DFT results

1. MgHg3Zn2O6 [P3m1]: rVV10 energy of formation -1.1 eV per atom
2. Ba₂SbTaO₆ [P4/mmm]: r2SCAN meta-GGA volume 15 Å³ per atom
3. Ti₂SSe₃ [P3m1]: DFT-LDA volume 19 Å³ per atom
4. Mo2CuAl [P4/mmm]: PET-OMat-S (machine-learned potential) (remark: without LO-TO splitting) top optical phonon 336 cm⁻¹
5. Au2PbSnO4 [P-3m1]: PW91 density of states within about 0.2 eV of the Fermi level 0.365 states/eV per atom
6. MoV₄Nb [F4̄3m]: PET-OMAD-S (machine-learned potential) energy of formation 0.0 eV per atom
7. AlGa₃O₆ [Cm], ε_biax = -0.75% in the (010) plane: HSE06@PBE calculated band gap 4.6 eV [experiment: Al0.5Ga1.5O3 (alloy, monoclinic beta, C2/m): band gap 5.15 eV (film, XPS energy loss onset)]
8. Ga₂TeS [P4/mmm]: GGA-PBEsol (remark: without LO-TO splitting) top optical phonon 196 cm⁻¹
9. IrMn₃ [P6₃/mmc], ε_biax = +2.4% in the (101̄0) plane: PET-OMAD-S (machine-learned potential) volume 12 Å³ per atom
10. SnSiO₄ [F4̄3m]: GGA-PBE (remark: without LO-TO splitting) top optical phonon 1045 cm⁻¹
11. rhombohedral CsGeCl3 [R3m]: GGA-PBE lattice constant a 7.740 Å, lattice constant c 9.723 Å, density 3.080 g/cm³, mean distance to the nearest neighbour 2.703 Å, shortest distance from Cs to its first shell of neighbours 3.879 Å, longest distance from Cs to its first shell of neighbours 3.997 Å [experiment: CsGeCl3 (hexagonal): density 3.15 g/cm³ (298 K)]
12. AlInCdO₄ [R3m]: GGA-PBEsol lattice constant a 3.321 Å, lattice constant c 27.00 Å, density 6.149 g/cm³, mean distance to the nearest neighbour 1.997 Å, shortest distance from O to its first shell of neighbours 1.844 Å, longest distance from O to its first shell of neighbours 2.211 Å